r2SCAN run on CsPbI2Br in Pnma finished: E_f = -1.30 eV/atom
revPBE run on 2H-SnS2 in P-3m1 (remark: it relaxed far from the starting structure; the highest of several in any direction) finished: wavenumber of the LO mode at the zone centre = 338 cm⁻¹
r²SCAN+D3 run on NaAlGe in P4/nmm, No. 129 finished: atomic volume = 20.6 Å^3/atom; vs experiment: volume 21.46 Å³/atom (diffraction)
r²SCAN+D4 run on xenotime yttrium phosphate (remark: without LO-TO splitting) finished: ω_max(Γ) = 1063 cm⁻¹; vs experiment: highest zone-centre phonon 1058 cm⁻¹ (Raman)